Calculated properties

B2 GaRh by DFT (r2SCAN) -> E_f -0.73 eV/atom [experiment: formation enthalpy = -146 kJ/mol (give or take 0.024, by direct synthesis calorimetry)]
ZrTa2MoB4 in Pmm2 by TPSS -> E_f -0.76 eV/atom
As2OSe2 in C2/m by r2SCAN+D3(BJ) -> E_f -0.38 eV/atom
AuAg2Na3Cl6 in C2/m by DFT-PBEsol -> E_f -1.05 eV/atom
Cu3Sb in I4/mmm by r2SCAN+rVV10 -> E_f 0.13 eV/atom [experiment: Cu3Sb (phase not stated): formation enthalpy = -2.5 kcal/mol (298 K)]
PbMg4Te3Se2 in C2/m by PET-OMAD-S (machine-learned potential) -> E_f -0.85 eV/atom
TaVC2 in P4mm by hybrid DFT (HSE06) (remark: doubtful: it includes the strain energy of another functional's geometry) -> E_f -0.60 eV/atom
D03 AlCu3 by DFT-PBEsol -> E_f -0.18 eV/atom [experiment: AlCu3 (phase not stated): formation enthalpy = -16.8 kcal/mol (298 K)]
V4GaGeC2 in P-6m2 by hybrid DFT (HSE06) -> E_f -0.62 eV/atom
Li4CuNCl2 in Immm by DFT-PBEsol -> E_f -1.08 eV/atom
PbSnC3Si3 in Pm by DFT (LDA) -> E_f 0.60 eV/atom
CuAl3As2Te2 in P-4m2 by SevenNet-l3i5 (machine-learned potential) -> E_f -0.41 eV/atom
MoRuTi2N4 in P-6m2 by hybrid DFT (HSE06) (remark: doubtful: it includes the strain energy of another functional's geometry) -> E_f -0.65 eV/atom
HfZrSiP in R3m by LAK -> E_f -0.88 eV/atom
Co3Ni2Pt in P4/mmm by DFT (r2SCAN) -> E_f 0.00 eV/atom
Ni4RuTa in F-43m by DFT (r2SCAN) (remark: doubtful) -> E_f -0.19 eV/atom
CuAuRhY in Pmmm by optB88-vdW -> E_f -0.58 eV/atom
Ca2Sr3BaS6 in Cm by DFT (r2SCAN) -> E_f -2.45 eV/atom
RbB3S5 in P1 by AM05 -> E_f -0.75 eV/atom
GaSi5 in P-6m2 by DFT-PBEsol -> E_f 0.34 eV/atom
AlTi2N in P63/mmc by PET-MAD-S 1.6 (machine-learned potential) -> E_f -1.31 eV/atom
HfLa2SrO6 in R3 by MACE-MPA-0 (machine-learned potential) -> E_f -3.52 eV/atom
Ca3BN3 in P4/mmm by rSCAN (remark: doubtful: it includes the strain energy of another functional's geometry) -> E_f -1.30 eV/atom
Ni2Zr2Ca in I4/mmm by r2SCAN-L -> E_f -0.16 eV/atom
Au2ThRb2Se4 in C2/m by PET-MAD-S 1.6 (machine-learned potential) -> E_f -1.26 eV/atom
Sr5CaAg4In2 in C2/m by r2SCAN+SOC (remark: doubtful: it includes the strain energy of another functional's geometry) -> E_f -0.34 eV/atom
Ga2MgSiN4 in I-42m by RPA@r2SCAN -> E_f -0.95 eV/atom
PdSrSb in P63/mmc by r2SCAN+SOC -> E_f -1.01 eV/atom
Ca2PdSn in P4/mmm by OFR2 -> E_f -0.62 eV/atom
Ba2Sr2AsBiO in Imm2 by r2SCAN+D3(BJ)-ATM -> E_f -1.78 eV/atom
SrZn2MgGa in I4mm by DFT (r2SCAN) -> E_f -0.22 eV/atom
Ag3CdPt6 in Pm by DFT (r2SCAN) -> E_f -0.10 eV/atom